{"compound": "Ag2HgGeTe4", "space_group": "I-42m", "method": "DFT-HSE06", "atomic volume [Å3/atom]": 32}
{"compound": "InHOSe", "space_group": "P21/m", "method": "DFT-PBEsol", "atomic volume [Å3/atom]": 17}
{"compound": "Y2AgAuTe", "space_group": "P-6m2", "system": "at 3 GPa", "method": "DFT-HSE06", "atomic volume [Å3/atom]": 26}
{"compound": "zircon-type BNbO4", "method": "DFT-PBEsol", "atomic volume [Å3/atom]": 9, "experimental value": "volume 8.81 Å³/atom (diffraction)"}
{"compound": "tetragonal germanium monophosphide", "space_group": "I4mm", "method": "r2SCAN+D3(BJ)", "atomic volume [Å3/atom]": 18, "experimental value": "GeP (C2/m): volume 20.75 Å³/atom (90 K, diffraction)"}
{"compound": "zinc metasilicate", "space_group": "P-1", "method": "optB88-vdW", "atomic volume [Å3/atom]": 13, "experimental value": "ZnSiO3 (C2/c): volume 11.05 Å³/atom (diffraction)"}
{"compound": "ordered Na2LiP0.5Sb0.5", "space_group": "Amm2", "method": "optB88-vdW", "atomic volume [Å3/atom]": 24}
{"compound": "AgAu4Sn", "space_group": "F-43m", "method": "TM", "atomic volume [Å3/atom]": 19}
{"compound": "ordered Mg0.5Hg0.25Zn0.25Te", "space_group": "Pmm2", "method": "DFT-r2SCAN", "atomic volume [Å3/atom]": 33}
{"compound": "YSc3O8", "space_group": "Cm", "system": "+0.8% biaxial strain in the (010) plane", "method": "DFT-r2SCAN", "atomic volume [Å3/atom]": 11}
{"compound": "Ru2PtNi", "space_group": "P4mm", "method": "DFT-r2SCAN", "atomic volume [Å3/atom]": 13}
{"compound": "AuAsTe", "space_group": "Cm", "method": "r2SCAN+D3(BJ)", "atomic volume [Å3/atom]": 24}
{"compound": "Rb3Ag2AuCl6", "space_group": "C2/m", "method": "BEEF-vdW", "atomic volume [Å3/atom]": 44}
{"compound": "Cs2GeF2Cl4", "space_group": "I4/mmm", "system": "at 3 GPa", "method": "PET-MAD-S 1.6+D3(BJ) (machine-learned potential)", "atomic volume [Å3/atom]": 24}
{"compound": "Nb2MoZn", "space_group": "P4/mmm", "method": "DFT-HSE06", "atomic volume [Å3/atom]": 16}
{"compound": "NbTa", "space_group": "Cmmm", "method": "DFT-PBEsol", "atomic volume [Å3/atom]": 18}